First-principles data

| formula | symmetry | case | measured | theory | remark | result |
|---|---|---|---|---|---|---|
| selenium(IV) oxide | Pmc21 | +3% uniaxial strain along [010] | unstrained SeO2 (P42/mbc): volume = 14.58 Å³/atom (139 K, diffraction) | r²SCAN+D3(BJ) | - | volume 14.3 Å³/atom |
| CuV | Pmma | - | - | HSE06 | - | calculated band gap 0.00 eV |
| Ag3AuIn8 | Pm-3m | - | - | PBEsol | - | density of states within about 0.4 eV of the Fermi level 0.355 states/eV per atom; highest zone-centre vibration of the computed cell 152.8 cm⁻¹; energy of mixing from AuIn2 and AgIn2 in the Fm-3m structure 0.642 meV/atom |
| AlNb6Re | Pm-3 | - | - | r2SCAN | - | formation energy -0.25 eV/atom |
| CdO6STi | P312 | - | - | PBEsol | doubtful | hole mass (harmonic mean over directions) 2.478 m_e |
| hafnium indium carbide | R-3m | - | - | PET-OMat-S (machine-learned potential) | without LO-TO splitting | highest zone-center phonon frequency 597 cm-1 |
| FeNi9Sn2 | Immm | - | - | LDA | doubtful: it includes the strain energy of another functional's geometry | formation energy -0.07 eV/atom |
| HfVZn | P4/nmm | - | - | PBEsol | - | resistivity times mean free path, ρλ (along c) 30.49 10⁻¹⁶ Ω m² |
| Co2NiAl3 | P4/mmm | - | - | r²SCAN+rVV10 | doubtful: it includes the strain energy of another functional's geometry | formation energy -0.59 eV/atom |
| BiO6SbZn2 | R-3 | - | - | r2SCAN | - | lattice constant a 5.324 Å; lattice constant c 16.03 Å; density 7.056 g/cm³; mean distance to the nearest neighbour 2.016 Å |
| BaNiF6 | R-3m | +1% uniaxial strain along [1-100] | - | optB88-vdW | - | calculated smallest direct gap 1.574 eV |
| MoNiGe2 | P4mm | on the lattice of MoNiCu2 | - | r2SCAN | - | mean Fermi velocity 4.251 10⁵ m/s; Drude plasma energy (mean over directions) 5.682 eV; Drude plasma energy (in the basal plane) 6.517 eV; Drude plasma energy (along c) 3.450 eV; resistivity times mean free path, ρλ (mean over directions) 9.201 10⁻¹⁶ Ω m²; resistivity times mean free path, ρλ (in the basal plane) 7.216 10⁻¹⁶ Ω m² |